Computed values

PBEsol run on In2GaN3 [P3m1, No. 156] finished: lowest optical phonon at the zone centre (negative if imaginary) = 48.26 cm⁻¹
HSE06 run on MgZn7Si4 [P-43m, No. 215] finished: formation energy = 0.09 eV per atom
LDA run on Zr5Ga [P4/mmm, No. 123] finished: formation energy = -0.18 eV per atom
PET-OMAD-S (machine-learned potential) run on TiNb2CN2 [P-3m1] finished: shear modulus (Hill average) = 132.9 GPa, Young's modulus (Hill average) = 343.8 GPa, elastic constant C11 = 437.0 GPa, elastic constant C12 = 165.0 GPa, elastic constant C13 = 220.6 GPa, elastic constant C33 = 404.6 GPa
HSEsol run on TiPt5 [Cmmm] finished: density of states within about 0.2 eV of the Fermi level = 0.559 states/eV per atom
r2SCAN run on LaGaTeSe [Pmc21] finished: formation energy = -1.44 eV per atom
r2SCAN run on iridium diselenide [P4_2/mnm, No. 136] finished: calculated band gap = 0.00 eV; vs experiment: IrSe2 (Pnma): optical gap 1.0 eV (300 K, direct, approximate)
PET-MAD-S 1.6+D3(BJ) (machine-learned potential) run on skippenite (Bi2Se2Te) [R-3m] finished: volume = 30.7 Å³ per atom; vs experiment: volume 29.43 Å³/atom (diffraction)
PET-MAD-S 1.6 (machine-learned potential) run on Ca2ZnO2I2 [C2/m, No. 12] finished: lowest optical phonon at the zone centre (negative if imaginary) = 57.74 cm⁻¹
HSE06 run on Ag2ScInS4 [I-4, No. 82] finished: volume = 24.7 Å³ per atom
r2SCAN run on B2 IrAl, biaxial ε_∥ = +1.5%, (110) plane finished: density = 13.33 g/cm³, mean distance to the nearest neighbour = 2.585 Å, shortest distance from Al to its first shell of neighbours = 2.585 Å, longest distance from Al to its first shell of neighbours = 2.631 Å, strain normal to the (110) plane = -1.163 %; vs experiment: unstrained IrAl (Pm-3m): density 13.709 g/cm³ (X-ray)
r2SCAN run on Ca2GeTe3 [P-3m1, No. 164] (remark: without LO-TO splitting) finished: highest zone-center phonon = 224 cm⁻¹